{"compound": "Al1 Br1 S1", "space_group": "#156", "method": "PET-OMAD-S+D3(BJ) (machine-learned potential)", "mean atomic volume [Å^3/atom]": 23}
{"compound": "manganese diboride (MnB2)", "space_group": "#191", "method": "LDA", "mean atomic volume [Å^3/atom]": 7, "lab value": "volume 7.92 Å³/atom (diffraction)"}
{"compound": "C4H4N8O2", "space_group": "#14", "system": "at 3 GPa", "method": "rVV10", "mean atomic volume [Å^3/atom]": 9, "lab value": "C4H4N8O2 (P21/c) at ambient pressure: volume 10.03 Å³/atom (153 K, diffraction)"}
{"compound": "Pt5CuP", "space_group": "P4/mmm", "system": "-1.5% biaxial strain in the (001) plane", "method": "PET-MAD-S 1.6 (machine-learned potential)", "mean atomic volume [Å^3/atom]": 15}
{"compound": "As1 Pb1 Pd5", "space_group": "#123", "system": "-0.8% biaxial strain in the (001) plane", "method": "LDA", "mean atomic volume [Å^3/atom]": 16}
{"compound": "CdZn2HgSe4", "space_group": "I-4", "method": "PBEsol", "mean atomic volume [Å^3/atom]": 25}
{"compound": "Hf1 S3 Zr1", "space_group": "#12", "system": "+0.8% uniaxial strain along [100]", "method": "PET-MAD-S 1.6 (machine-learned potential)", "mean atomic volume [Å^3/atom]": 20}
{"compound": "Lu1 O1 Si1", "space_group": "#166", "method": "r2SCAN", "mean atomic volume [Å^3/atom]": 16}
{"compound": "D022 vanadium trialuminide", "space_group": "#139", "method": "HSE06", "mean atomic volume [Å^3/atom]": 14}
{"compound": "CsY2TlS4", "space_group": "P-6m2", "method": "WC", "mean atomic volume [Å^3/atom]": 26}
{"compound": "C6 Si5 Sn1", "space_group": "#146", "system": "-3% uniaxial strain along [0001]", "method": "GFN1-xTB (tight binding)", "mean atomic volume [Å^3/atom]": 11}
{"compound": "Ti2V2Si4As3P", "space_group": "I4mm", "method": "r2SCAN+SOC", "mean atomic volume [Å^3/atom]": 15}
{"compound": "Al3 B1 Ga1 P5", "space_group": "#160", "system": "+0.5% biaxial strain in the (10-10) plane", "method": "PBEsol", "mean atomic volume [Å^3/atom]": 19}
{"compound": "Ag3 Sc3 Te8 V1", "space_group": "#166", "system": "at 1.5 GPa", "method": "PBEsol", "mean atomic volume [Å^3/atom]": 26}
{"compound": "Co2 Sn3 Y3", "space_group": "#12", "system": "-0.75% biaxial strain in the (001) plane", "method": "MACE-MPA-0 (machine-learned potential)", "mean atomic volume [Å^3/atom]": 22}
{"compound": "ordered Zn0.75Hg0.25Se", "space_group": "#25", "system": "Pmm2 order", "method": "Stillinger-Weber (force field)", "mean atomic volume [Å^3/atom]": 24}